Computed values

BaCaAg2Te2F2 (#99), under 3 GPa
functional: HSE06 hybrid DFT
computed lowest direct band-gap energy E_dir: 2.377 eV

K2NaLiSSe (Pmm2), +0.5% biaxial strain in the (100) plane
functional: GGA-PBEsol
frequency of the lowest Γ-point optical mode (negative values denote imaginary frequencies): 77.87 cm-1
ε_∞ (isotropic average): 3.830
directionally averaged long-wavelength refractive index: 1.957

BeO (P42/mnm)
functional: AM05
average volume per atom: 7.2 Å3/atom
experimental value: volume 6.97 Å³/atom (diffraction)

stannite-type silver zinc tin sulfide
functional: HSE06 hybrid DFT
computed lowest direct band-gap energy E_dir: 1.397 eV